* NaGeNO (space group Pca21), (100) surface, 14.0 Å film: PBEsol conduction band minimum below the vacuum level 3.23 eV
* stannite-type Cu2HgGeS4, substitutional gallium on the mercury site, substitution level 1/4: r2SCAN a-axis length 5.490 Å, unit cell dimension c 10.48 Å, mean distance between the dopant and its 4 nearest neighbours 2.340 Å, relative variation of the volume per atom -0.806 %
* rhombohedral ZrNbCN (space group R3m), (11-20) slab, slab thickness = 4.8 Å: PBEsol (remark: doubtful) mean density of states in a window of roughly ±0.2 eV centred on EF 0.444 states/eV per atom
* trigonal TiMoC (space group P3m1), neutral titanium-on-molybdenum antisite, relative to the pure elements, supercell of 27 atoms: PET-MAD-S 1.6 (machine-learned potential) defect formation enthalpy ΔHf -0.88 eV
* hexagonal TaMoS2Se2 (space group P-6m2), neutral sulfur-site vacancy, relative to the pure elements, supercell of 24 atoms: r²SCAN+D3(BJ)-ATM defect formation enthalpy ΔHf 2.99 eV
* monoclinic In3Al4P4As3 (space group Cm), substitutional selenium on the arsenic site (site 3 of 3), substitution level 1/9: PBE a-axis length 7.100 Å, unit-cell parameter b 4.102 Å, unit cell dimension c 23.58 Å, mean distance between the dopant and its 4 nearest neighbours 2.586 Å, relative variation of the volume per atom 0.605 %
* MgZnSe2 (space group R-3m): PBEsol conduction-band effective mass 0.22 m_0
* tetragonal WSi2 (space group I4/mmm), As substituting for Si, 1 in 18: r2SCAN mean density of states in a window of roughly ±0.4 eV centred on EF 0.134 states/eV per atom
* ε-FeSi (space group P213), neutral Si-on-Fe antisite, 32-atom cell, Si-rich: PBE defect formation enthalpy ΔHf 0.66 eV
* rhombohedral Rh2O3 (space group R-3c): WC computed energy band gap 0.52 eV; vs measured: band gap 1.4 eV (I)
* B1 NaH, neutral hydrogen-site vacancy, H-rich environment, 32 atoms per supercell: PBE (remark: doubtful: it includes the strain energy of another functional's geometry) defect formation enthalpy ΔHf 1.14 eV
* tetragonal PtGa2 (space group I4/mmm), substitutional zinc on the gallium site, doped with 12.5% zinc and biaxially strained by -0.8% in the (001) plane: PBE a-axis length 4.215 Å, unit cell dimension c 6.048 Å, mean distance between the dopant and its 4 nearest neighbours 2.627 Å, relative variation of the volume per atom -0.611 %
* rhombohedral WSSe (space group R3m), freestanding sheet, thickness of 3 layers: HSE06@PBE (remark: doubtful) conduction band minimum below the vacuum level 2.95 eV
* W3MoSe8 (space group P-6m2): rev-vdW-DF2 computed largest eigenvalue gap in the neighborhood of the Fermi level 0.878 eV, computed highest occupied to lowest unoccupied eigenvalue gap 0.878 eV
* InGa2AsSb2 (space group P3m1), Te substituting for Sb (next to 1 Ga and 3 In), 1 in 8: r2SCAN a-axis length 4.358 Å, unit cell dimension c 10.66 Å, mean distance between the dopant and its 4 nearest neighbours 2.846 Å, relative variation of the volume per atom 1.157 %
* rhombohedral Pd4Se5S3 (space group R3): PBE atomic volume 19.5 Å³/atom
* tetragonal FeRu (space group P4/mmm), (1 1 0) slab, slab thickness = 3.6 Å: PBE (remark: doubtful) mean density of states in a window of roughly ±0.2 eV centred on EF 2.213 states/eV per atom
* monoclinic Nb2AsP (space group Cm): PBE a-axis length 12.07 Å, unit-cell parameter b 3.398 Å, unit cell dimension c 6.841 Å, density ρ 7.194 g cm⁻³, average nearest-neighbor distance 2.561 Å, conventional-cell β 106.3 deg
* PdAu2 (space group I4/mmm), (001) surface, 18.1 Å film: PBEsol surface formation energy 1.31 J m-2
* hexagonal diamond Si, neutral hydrogen interstitial, relative to the pure elements, supercell of 36 atoms: LDA (remark: doubtful: it includes the strain energy of another functional's geometry) defect formation enthalpy ΔHf 1.15 eV
* monoclinic Mg2Cd3ZnO6 (space group C2/m): PBE conduction-band effective mass 0.18 m_0
* YNbO4 (space group P21), (100) surface, 10.4 Å film: PBEsol (remark: doubtful: it includes the strain energy of another functional's geometry) surface formation energy 1.04 J m-2
* hexagonal GaP: HSE06@PBE computed minimum direct energy gap 2.162 eV; vs measured: GaP (wurtzite, P63mc): band gap 2.13 eV (nanostructure, 4 K)
* In3GaSe4 (space group Cm), sheet, 1 layer: LDA (remark: doubtful) conduction band minimum below the vacuum level 4.64 eV
* In3Al2As2Sb3 (space group Imm2), (100) surface, 8.9 Å film: PBE IP 4.71 eV
* cubic NiCu2 (space group Fm-3m), substitutional gallium on the copper site, substitution level 1/16: PBE (remark: doubtful) total magnetic moment per cell 0.363 μ_B, largest atomic spin magnetic moment 0.036 μ_B
* AlIn3Ga2Sb6 (space group P1): r2SCAN conduction-band effective mass 0.03 m_0
* CsCl-type ZrRu, (1 1 0) slab, slab thickness = 13.7 Å: PBEsol mean density of states in a window of roughly ±0.2 eV centred on EF 0.605 states/eV per atom
* tetragonal K2TaNbO6 (space group P4/mmm): LDA (remark: doubtful: it includes the strain energy of another functional's geometry) formation enthalpy -2.98 eV atom⁻¹
* trigonal TiCrSe2 (space group P-3m1), (10-10) slab, slab thickness = 6.4 Å: PBE average nearest-neighbor distance 2.546 Å, slab thickness d between the centres of the outermost atoms 5.282 Å, separation of the closest pair of atoms 2.517 Å
* corundum-type In2O3 (space group R-3c), (0001) surface, 7.4 Å film: HSE06@PBE computed minimum direct energy gap 2.847 eV; vs measured: bulk In2O3 (cubic, Ia-3): band gap 2.8 eV
* CdCl2-type MgCl2, freestanding sheet, thickness of 2 layers: LDA computed energy band gap 5.62 eV; vs measured: bulk MgCl2 (R-3m): band gap 9.2 eV